Simulation summary

compound, space group, case, expt., theory, remark, result
Li4AuI2Cl, P2/m, -, -, DFT-PBEsol, -, elastic Debye temperature 215.6 K
zinc tungstate, P2/c, -, -, HISS, -, lowest optical phonon at the zone centre (negative if imaginary) 91.17 cm⁻¹
MoRbTeO6, P312, -, -, SCAN, "doubtful: a missing or small moment may come from starting with too little spin, or none", density of states within about 0.2 eV of the Fermi level 0.203 states/eV per atom
YVSe4, I41/a, -, -, r2SCAN-L, -, energy of formation -1.07 eV per atom
Zn3CdMgS5, R3m, -1% biaxial strain in the (0001) plane, -, DFT-HSE06, -, calculated smallest direct gap 2.889 eV
LiRuF6, P312, "+3% biaxial strain in the (11-20) plane, other dimensions held", -, DD-PBE0, -, largest spin moment on one atom 1.986 μB
Mo3TaTi2, Cmmm, -, -, EAM (force field), without LO-TO splitting, top optical phonon 284 cm⁻¹
Ge5SSeTe3, Cm, -1% biaxial strain in the (001) plane, -, DFT-HSE06, -, lattice constant a 7.523 Å; lattice constant b 4.019 Å; lattice constant c 16.72 Å; density 5.659 g/cm³; mean distance to the nearest neighbour 2.655 Å; shortest distance from Te to its first shell of neighbours 2.791 Å
B4P2AsSb, Amm2, -, -, DFT (LDA), doubtful: it includes the strain energy of another functional's geometry, energy of formation -0.05 eV per atom
MnAgCuSbS4, I-4, -, -, MACE-MPA-0 (machine-learned potential), -, highest zone-centre vibration of the computed cell 262.8 cm⁻¹
Nb2CuS5O, P1, +1.5% uniaxial strain along [010], -, PBEsol+U, -, density of states within about 0.2 eV of the Fermi level 0.303 states/eV per atom
Sc2MgGeO6, R-3, on the lattice of MgY2GeO6, -, G0W0+BSE, -, binding energy of the lowest direct exciton 0.654 eV; energy of the lowest bright exciton 6.421 eV; refractive index at 589 nm with excitons 2.030
α-strontium metasilicate, -, +2.4% biaxial strain in the (001) plane, -, MACE-MPA-0 (machine-learned potential), -, "energy relative to the unstrained cell 5.640 meV/atom; mean in-plane stress, positive in tension 2.351 GPa"
Al3Rh5, Cmmm, -, -, DFT-r2SCAN, -, volume 13.5 Å³ per atom
YbCo2, Fd-3m, +2% biaxial strain in the (001) plane, -, DFT (LDA), 4f moments left out, density of states within about 0.2 eV of the Fermi level 1.411 states/eV per atom; spin polarisation near the Fermi level -60.13 %; largest spin moment on one atom 0.723 μB
TaV2W2Mo, Amm2, on the lattice of TaNb2W2Mo, -, DFT-r2SCAN, -, "density of states within about 0.2 eV of the Fermi level 1.015 states/eV per atom; Drude plasma energy (mean over directions) 5.646 eV; resistivity times mean free path, ρλ (mean over directions) 7.574 10⁻¹⁶ Ω m²"
ZrHf3N2, Amm2, on the lattice of ZrTi3N2, -, DFT-HSE06, -, density of states within about 0.2 eV of the Fermi level 0.308 states/eV per atom
V2Zn5In, C222, -, -, v2-sregTM, -, net moment 0.62 μB per atom
Cr3Bi2, R-3m, -, -, DFT-PBEsol, -, energy of formation 0.41 eV per atom
AgInTe2, I-42d, -, highest zone-centre phonon = 168 cm⁻¹ (far-infrared reflectivity), DFT-r2SCAN, without LO-TO splitting, top optical phonon 164 cm⁻¹
rock-salt TlBr, Fm-3m, -, TlBr (Pm-3m): volume = 31.52 Å³/atom (diffraction), DFT-r2SCAN, -, volume 37.3 Å³ per atom
AlSiO3, P-31m, -, -, DFT-HSE06, -, density 3.190 g/cm³; mean distance to the nearest neighbour 1.706 Å; lattice constant a 4.708 Å; lattice constant c 5.590 Å; mean distance from the Al site to its 6 nearest neighbours 1.892 Å
GaNbY, P4/nmm, -, -, DFT-HSE06, -, calculated band gap 0.00 eV
Ga5N4As, I-4m2, -, -, DFT (LDA), -, calculated band gap 0.00 eV